Computed values

## Lu5Sn3 (P63/mcm, #193)
LAK results
formation energy: -0.60 eV per atom

## 3C-GaP
PBEsol results
isotropic shear modulus: 53.1 GPa
isotropic Young's modulus: 132 GPa
isotropic Poisson's ratio: 0.241
elastic constant C11: 134 GPa
elastic constant C12: 60.1 GPa
elastic constant C13: 60.1 GPa
experiment: shear modulus = 56.5 GPa, Young's modulus = 139 GPa (polycrystal, 298 K), Poisson's ratio = 0.307 (zincblende), C11 = 143.6 GPa (single crystal, Brillouin scattering), C12 = 63 GPa (zincblende)

## gurimite (Ba3V2O8)
SCAN results
calculated least direct gap: 4.37 eV
experiment: band gap = 3.57 eV (powder, UV-vis diffuse reflectance)

## TiAl3-type TaPd3
BLYP results
lattice constant a: 3.989 Å
lattice constant c: 8.203 Å
experiment: a = 3.88, c = 7.978 Å (diffraction)

## hcp Lu
BLYP results
bulk modulus: 45 GPa
experiment: bulk modulus = 48 GPa (293 K, adiabatic)

## orthorhombic LiGaSe2, at the r²SCAN equilibrium geometry
QSGW with the vertex results
calculated least direct gap: 3.97 eV
experiment: band gap = 3.34 eV (single crystal, 298 K)

## A15 Mo3Ga (Pm-3n, #223)
PET-OMATPES (a learned potential that was trained on r²SCAN), at its own relaxed structure and not DFT's results
formation energy: -0.18 eV per atom
experiment: formation enthalpy = -66.4 kJ/mol (powder, high-temperature direct synthesis calorimetry)

## CsCl-type TmAu
HSE06 results
volume: 22.1 Å³ per atom
experiment: volume = 21.73 Å³/atom (diffraction)

## Ca3Al2Si3O12 garnet
r²SCANh results
elastic constant C33: 333 GPa
elastic constant C44: 106 GPa
elastic constant C66: 106 GPa
experiment: C44 = 102.9 GPa (grossular garnet, single crystal, 300 K)

## Heusler Co2TiGa
vdW-DF-cx results
net magnetic moment: 0.25 μB per atom
experiment: saturation moment per atom = 0.188 μB (at 4.2 or 5 K)

## NdB4 (P4/mbm, #127)
revTPSS results
formation energy: -0.62 eV per atom
experiment: formation enthalpy = -266 kJ/mol (give or take 0.016, at 298 K)

## spinel ZnFe2O4 (Fd-3m)
r²SCAN0 results
calculated least direct gap: 4.24 eV
experiment: smallest direct gap = 2.33 eV (spinel, ceramic, optical, partially inverted spinel, diffuse reflectance)

## antifluorite Li2S (Fm-3m, #225)
PET-OMat (a learned potential that was trained on PBE), at its own relaxed structure and not DFT's results
formation energy: -1.35 eV per atom
experiment: formation enthalpy = -441.4 kJ/mol (298 K)

## Lu5Ge3 (P63/mcm, #193)
r²SCAN+D4 results
lattice constant a: 8.226 Å
lattice constant c: 6.170 Å
experiment: a = 8.24, c = 6.17 Å (hexagonal)

## DyCuGe (P63mc, #186)
vdW-DF2 results
lattice constant a: 4.361 Å
lattice constant c: 7.508 Å
experiment: a = 4.231, c = 7.179 Å (polycrystal, 300 K, powder XRD)

## Co2TiSi (Fm-3m)
r²SCANh results
net magnetic moment: 0.50 μB per atom
experiment: saturation moment per atom = 0.4725 μB (polycrystal, 2 K, SQUID-VSM saturation magnetization)